Computed values

Formula & Space group & Case & lab value & Functional & Remark & Result \\
\hline
Ta2NiS5 & Cmcm & - & a = 3.415, b = 12.146, c = 15.097 Å (orthorhombic, earlier experimental structure determination, on the paper's own axes) & HSE06 hybrid DFT & - & lattice parameter a 3.425 Å; b lattice parameter 13.745 Å; lattice constant c 15.118 Å \\
lawrencite (FeCl2) & R-3m & - & refractive index 1.567 (at 589 nm, 298 K) & HSE06 hybrid DFT & of the electrons alone, at long wavelengths & refr. index 1.71; birefringence 0.256 \\
LiClO4 & Pnma & - & a = 8.645, b = 6.851, c = 4.825 Å (173 K, diffraction, on the paper's own axes) & HSE06 hybrid DFT & - & lattice parameter a 8.668 Å; b lattice parameter 6.942 Å; lattice constant c 4.889 Å \\
zinc-blende gallium nitride & F$\bar{4}$3m & - & zone-centre TO phonon 555 cm⁻¹ (zincblende, 298 K, Raman) & r²SCAN+rVV10 & - & zone-centre transverse optical phonon frequency 552 cm-1 \\
Magnéli phase tetravanadium heptoxide & - & - & formation enthalpy -631 kcal/mol (298 K) & PBE+D3 & - & formation energy per atom -2.33 eV/atom \\
Sr(NO$_3$)$_2$ (strontium nitrate) & Pa$\bar{3}$ & - & volume 13.29 Å³/atom (173 K, diffraction) & r²SCAN+D4 & - & average volume per atom 12.8 Å^3/atom \\
α-phosphorus sesquisulfide & - & - & formation enthalpy -154.81 kJ/mol & RPBE & it relaxed far from the starting structure & formation energy per atom -0.21 eV/atom \\
Heusler Co2TiSn & Fm-3m & - & volume 13.96 Å³/atom (diffraction) & PET-OMATPES (a learned potential that was trained on r²SCAN), at its own relaxed structure and not DFT's & - & average volume per atom 13.9 Å^3/atom \\
Si2ON2 & Cmc21 & - & - & HSEsol & - & calculated E$_g$^dir 6.55 eV \\
Ba & Im-3m & - & shear modulus 4.84 GPa, Young's modulus 12.8 GPa (bcc), Poisson's ratio 0.28 (bcc), C11 12.6 GPa (single crystal), C12 8 GPa (single crystal) & vdW-DF-cx & - & isotropic modulus of rigidity 6.30 GPa; aggregate Young's modulus 15.4 GPa; isotropic Poisson ratio ν 0.223; elastic constant C$_{11}$ 12.7 GPa; elastic constant C$_{12}$ 7.5 GPa; elastic constant C$_{13}$ 7.5 GPa \\
RbSn$_2$Br$_5$ & I4/mcm & - & optical gap 3.2 eV (powder, optical spectroscopy) & r²SCAN+rVV10 & - & calculated E$_g$^dir 2.77 eV \\
PdSn2 & I41/acd & - & formation enthalpy -150 kJ/mol, or -0.518 eV per atom (at 300 K, by direct drop calorimetry) & revPBE & - & formation energy per atom -0.35 eV/atom \\
Zr3Al & Pm-3m & - & a = 4.381 Å (L1_2) & OFR2 & - & lattice parameter a 4.361 Å \\
Ni2Mo3O8 & P63mc & - & - & revPBE & - & average volume per atom 11.3 Å^3/atom \\
post-perovskite calcium iridate & - & - & saturation moment per atom 0.008 μB (polycrystal, 5 K, SQUID magnetometry) & vdW-DF-cx & in its own antiferromagnetic order & magnetic moment per atom 0.00 μB/atom \\
rutile titanium dioxide & - & - & smallest direct gap 3.2 eV (rutile) & DFT (PBE) & - & calculated E$_g$^dir 1.86 eV \\
MgCr$_2$O$_4$ (magnesium chromite) & Cmcm & - & bulk modulus 185.4 GPa (with its pressure derivative fixed at 4, by x-ray diffraction under pressure) & B3LYP & - & K$_0$ 192 GPa \\
fluorite-type lanthanum dihydride & Fm$\bar{3}$m & - & formation enthalpy -48.3 kcal/mol (298 K) & PET-MAD (a learned potential that was trained on r²SCAN), at its own relaxed structure and not DFT's & - & formation energy per atom -0.74 eV/atom \\
chalcopyrite copper indium diselenide & - & - & bulk modulus 48 GPa (chalcopyrite) & revPBE & - & K$_0$ 48 GPa \\
antifluorite potassium selenide & - & geometry: r2SCAN-rVV10 & - & G0W0 from r²SCAN, plus r²SCAN's shift by spin-orbit coupling & - & calculated E$_g$^dir 4.09 eV \\
ulexite (NaCaB$_5$O$_6$(OH)$_6$·5H$_2$O) & - & - & - & B3LYP, Reuss's bound, as under hydrostatic pressure & - & K$_0$ 29 GPa \\
ZnAs & Pbca & - & a = 5.673, b = 7.275, c = 7.557 Å (300 K, diffraction, on the paper's own axes) & rVV10 & - & lattice parameter a 5.856 Å; b lattice parameter 7.341 Å; lattice constant c 7.680 Å \\
HgCdSBr & Cmmm & - & - & HSE06+D3 & - & lattice parameter a 9.515 Å; b lattice parameter 16.102 Å; lattice constant c 5.463 Å \\
Ag$_2$MoI$_4$O$_{14}$ & C2/c & - & - & RPBE & it relaxed far from the starting structure & formation energy per atom -0.44 eV/atom \\
La$_3$CuGeSe$_7$ & P6$_3$ & - & band gap 2.0 eV (hexagonal, approximate value) & MS2 & - & calculated E$_g$^dir 1.65 eV \\
antifluorite lithium telluride & - & - & formation enthalpy -85 kcal/mol, or -1.23 eV/atom (298 K) & DFT (PBEsol) & - & formation energy per atom -1.03 eV/atom \\
Pb4(BO3)2(SO4) & P21/c & - & - & rVV10 & - & formation energy per atom -1.78 eV/atom \\
A15 V$_3$Sn & - & - & formation enthalpy -66.9 kJ/mol (cubic, 298 K) & PET-OMATPES (a learned potential that was trained on r²SCAN), at its own relaxed structure and not DFT's & - & formation energy per atom -0.11 eV/atom \\
Eu$_3$In$_2$P$_4$ & Pnnm & - & a = 6.699, b = 16.097, c = 4.271 Å (90 K, diffraction, on the paper's own axes) & BLYP & - & lattice parameter a 6.935 Å; b lattice parameter 16.223 Å; lattice constant c 4.383 Å \\
L21 Co$_2$TiGa & - & - & volume 12.47 Å³/atom (diffraction) & B3LYP & - & average volume per atom 13.0 Å^3/atom \\
tetragonal triuranium silicide & - & - & - & r²SCAN+D3 & - & magnetic moment per atom 0.37 μB/atom \\
fluorapatite (calcium fluoride phosphate) & - & - & volume 12.50 Å³/atom (diffraction) & DFT (PBEsol) & - & average volume per atom 12.3 Å^3/atom \\